Simulation summary

Calculations on Li [Fm-3m] with AM05 yield a density of states within about 0.4 eV of the Fermi level of 0.493 states/eV per atom.
With AM05, we obtain for RbNa2 [P-3m1] a density of states within about 0.4 eV of the Fermi level of 0.605 states/eV per atom.
Calculations on zinc-blende SnGe with WC yield a density of states within about 0.4 eV of the Fermi level of 0.061 states/eV per atom.
Calculations on WC-type niobium(III) nitride with rSCAN yield a density of states within about 0.4 eV of the Fermi level of 0.107 states/eV per atom.
With r²SCAN, we obtain for C2 Ru1 [Pmmn] (at the lattice parameters of RuB$_2$) a density of states within about 0.4 eV of the Fermi level of 0.370 states/eV per atom, a Drude plasma energy (mean over directions) of 6.855 eV and a resistivity times mean free path, ρλ (mean over directions) of 7.971 10⁻¹⁶ Ω m².
Calculations on Al6 Ta1 V1 [Cmmm] with GGA-PBEsol yield a density of states within about 0.4 eV of the Fermi level of 0.243 states/eV per atom and an energy of mixing from VAl3 and TaAl3 in the I4/mmm structure of 8.785 meV/atom.
Calculations on AlB2-type vanadium diboride with GGA-PBE yield a density of states within about 0.4 eV of the Fermi level of 0.408 states/eV per atom.
With GGA-PBEsol, we obtain for Ca3 Cd1 Tl2 [P$\bar{3}$m1] a density of states within about 0.4 eV of the Fermi level of 0.530 states/eV per atom, a shear modulus (Hill average) of 21.77 GPa, a Young's modulus (Hill average) of 54.69 GPa, a highest zone-centre vibration of the computed cell of 168.2 cm⁻¹, an energy of mixing from CaTl and CaCd in the Pm-3m structure of -8.272 meV/atom and a Poisson's ratio (Hill average) of 0.256.
With GGA-PBE, we obtain for body-centered cubic vanadium metal a density of states within about 0.4 eV of the Fermi level of 1.557 states/eV per atom.
Calculations on C4 Ta3 Zr1 [Pm$\bar{3}$m] with GGA-PBEsol yield a density of states within about 0.4 eV of the Fermi level of 0.299 states/eV per atom, a shear modulus (Hill average) of 225.6 GPa, a Young's modulus (Hill average) of 547.2 GPa, a highest zone-centre vibration of the computed cell of 664.7 cm⁻¹, an energy of mixing from ZrC and TaC in the Fm-3m structure of -7.368 meV/atom and a Poisson's ratio (Hill average) of 0.213.
Calculations on Ru4 Sc1 Ti3 [Im$\bar{3}$m] with GGA-PBE yield a density of states within about 0.4 eV of the Fermi level of 0.329 states/eV per atom.
Calculations on Co2 Si2 Zr1 [Fmmm] with GGA-PBEsol yield a density of states within about 0.4 eV of the Fermi level of 0.576 states/eV per atom, a shear modulus (Hill average) of 118.1 GPa, a Young's modulus (Hill average) of 296.1 GPa, a highest zone-centre vibration of the computed cell of 514.0 cm⁻¹, a Poisson's ratio (Hill average) of 0.253 and a longitudinal speed of sound in a polycrystal of 7.307 km/s.
Calculations on C2 Hf1 Nb1 [P4/nmm] ((2,2) superlattice) with GGA-PBEsol yield a density of states within about 0.4 eV of the Fermi level of 0.304 states/eV per atom, a shear modulus (Hill average) of 205.6 GPa, a Young's modulus (Hill average) of 496.1 GPa, a Poisson's ratio (Hill average) of 0.206, a longitudinal speed of sound in a polycrystal of 7.248 km/s and a transverse speed of sound in a polycrystal of 4.408 km/s.
Calculations on Au [Fm-3m] with GGA-PBEsol yield a density of states within about 0.4 eV of the Fermi level of 0.304 states/eV per atom, a shear modulus (Hill average) of 24.27 GPa, a Young's modulus (Hill average) of 69.59 GPa, an elastic constant C11 of 193.7 GPa, an elastic constant C12 of 166.0 GPa and an elastic constant C44 of 35.31 GPa. As measured, it has a shear modulus of 27 GPa, a Young's modulus of 78.5 GPa (fcc), a C11 of 186 GPa (single crystal, 298 K, adiabatic), a C12 of 157 GPa (fcc) and a C44 of 43.6 GPa (single crystal, 298 K).
With DFT-LDA, we obtain for AgIr [P4/mmm] a density of states within about 0.4 eV of the Fermi level of 1.305 states/eV per atom and a largest spin moment on one atom of 0.000 μB.
Calculations on A15 Ta$_3$Sb with DFT-LDA yield a density of states within about 0.4 eV of the Fermi level of 0.505 states/eV per atom.